Simulation summary

r²SCAN predicts that In₆Se₇ (indium selenide) [P2₁/m, no. 11] (+1.6% isotropic strain within the (001) plane) has a lattice parameter along the a axis of 9.682 Å, a lattice parameter b of 4.162 Å, a cell length c of 17.64 Å, a density of 5.917 g/cm3, an average nearest-neighbor distance of 2.727 Å and a min. In–1NN distance of 2.644 Å. Experiment gives In6Se7 (P21/m) a = 9.433 Å (on the paper's own axes). LDA gives Cd2HgF6 [Immm] a lattice parameter along the a axis of 3.789 Å, a lattice parameter b of 5.368 Å, a cell length c of 11.36 Å, a density of 7.752 g/cm3, an average nearest-neighbor distance of 2.304 Å and a min. Cd–1NN distance of 2.297 Å. GGA-PBEsol gives the Ca-Mg-Y compound CaMg₄Y [P6̄m2, no. 187] (+0.8% isotropic strain within the (0001) plane) a lattice parameter along the a axis of 6.143 Å, a cell length c of 9.775 Å, a density of 2.352 g/cm3, an average nearest-neighbor distance of 3.179 Å, a min. Y–1NN distance of 3.540 Å and a maximum distance from Y to its first-shell neighbors of 3.764 Å. r²SCAN gives YScAlN₃ (yttrium scandium aluminum nitride) [Imm2, no. 44] (+3.6% isotropic strain within the (001) plane) a lattice parameter along the a axis of 3.265 Å, a lattice parameter b of 4.827 Å, a cell length c of 9.365 Å, a density of 4.564 g/cm3, an average nearest-neighbor distance of 2.194 Å and a min. Sc–1NN distance of 2.191 Å. GGA-PBE predicts that ordered Hf₀.₅Ti₀.₅Ge [Cmmm, no. 65] ([010] axis strained uniaxially by -1.5%) has a lattice parameter along the a axis of 3.849 Å, a lattice parameter b of 4.789 Å, a cell length c of 7.602 Å, a density of 8.807 g/cm3, an average nearest-neighbor distance of 2.673 Å and a min. Hf–1NN distance of 2.770 Å. GGA-PBE predicts that B2 RuAl [Pm3̄m, no. 221] (pressurized to 7.5 GPa) has a lattice parameter along the a axis of 2.969 Å, a density of 8.122 g/cm3, an average nearest-neighbor distance of 2.572 Å, a min. Al–1NN distance of 2.572 Å, a maximum distance from Al to its first-shell neighbors of 2.572 Å and a volumetric change of -3.351 %. Experimentally, RuAl (Pm-3m) at ambient pressure has a = 2.992 Å (quoted from Fleischer et al.). Experimentally, RuAl (CsCl type (B2), Pm-3m) at ambient pressure has a density of 7.87 g/cm³ (theoretical density). PBE+D3(BJ) predicts that Ga₄Te₂SeS [P3m1, no. 156] has a lattice parameter along the a axis of 3.895 Å, a cell length c of 16.10 Å, a density of 5.063 g/cm3 and an average nearest-neighbor distance of 2.495 Å. GGA-PBE predicts that the Fe-Pt-Ni compound Fe₂PtNi [Cmmm, no. 65] has a lattice parameter along the a axis of 5.202 Å, a lattice parameter b of 7.417 Å, a cell length c of 2.647 Å, a density of 11.88 g/cm3, an average nearest-neighbor distance of 2.601 Å and a min. Ni–1NN distance of 2.601 Å. r²SCAN gives an ultrathin sheet of HfTiS₂Se₂ (uniaxial Δa/a0 = +1%, with a the shortest lattice vector) a lattice parameter along the a axis of 3.646 Å, a lattice parameter b of 6.225 Å, an average nearest-neighbor distance of 2.506 Å, a distance between the outermost atomic planes of 2.968 Å, a min. S–1NN distance of 2.454 Å and a maximum distance from S to its first-shell neighbors of 2.512 Å. PBE+U predicts that Gd5B8Ge2 [P4/mbm] has a lattice parameter along the a axis of 7.320 Å and a cell length c of 8.309 Å. GGA-PBEsol gives ZnTe [F-43m] a lattice parameter along the a axis of 6.064 Å, a density of 5.747 g/cm3, an average nearest-neighbor distance of 2.626 Å, a min. Te–1NN distance of 2.626 Å and a maximum distance from Te to its first-shell neighbors of 2.626 Å. Measurements on ZnTe (F-43m) find a = 6.104 Å (300 K) and a density of 5.72 g/cm³ (zincblende, 300 K). GGA-PBEsol gives Ti2NiAl5 [P2] a lattice parameter along the a axis of 4.743 Å, a lattice parameter b of 5.542 Å, a cell length c of 4.801 Å, a density of 3.992 g/cm3, an average nearest-neighbor distance of 2.668 Å and a conventional-cell β of 107.5 degrees. GGA-PBEsol predicts that PtNiGe (platinum nickel germanide) [Pm, no. 6] ([001] axis strained uniaxially by +1%) has a lattice parameter along the a axis of 6.278 Å, a lattice parameter b of 3.447 Å, a cell length c of 6.445 Å, a density of 13.29 g/cm3, an average nearest-neighbor distance of 2.382 Å and a min. Pt–1NN distance of 2.414 Å. GGA-PBEsol predicts that Li₂PdO₂ (lithium palladium oxide) [Immm, no. 71] ([010] axis strained uniaxially by -1.5%) has a lattice parameter along the a axis of 2.991 Å, a lattice parameter b of 3.720 Å, a cell length c of 9.121 Å, a density of 4.985 g/cm3, an average nearest-neighbor distance of 1.933 Å and a min. Li–1NN distance of 1.909 Å. Measurements on Li2PdO2 (Immm) find a = 2.975, b = 3.74, c = 9.354 Å (diffraction, on the paper's own axes). Measurements on unstrained Li2PdO2 (Li2CuO2 type, Immm) find a density of 4.85 g/cm³ (single crystal, X-ray density, single-crystal X-ray diffraction). r²SCAN predicts that RbKS₃ (rubidium potassium sulfide) [Cmc2₁, no. 36] has a lattice parameter along the a axis of 7.518 Å, a lattice parameter b of 10.02 Å, a cell length c of 7.634 Å, a density of 2.549 g/cm3 and an average nearest-neighbor distance of 2.544 Å. r²SCAN predicts that HfTiV4H8 [I-4] has a lattice parameter along the a axis of 5.293 Å, a cell length c of 7.784 Å, a density of 6.674 g/cm3, an average nearest-neighbor distance of 1.816 Å, a min. Hf–1NN distance of 2.017 Å and a maximum distance from Hf to its first-shell neighbors of 2.036 Å.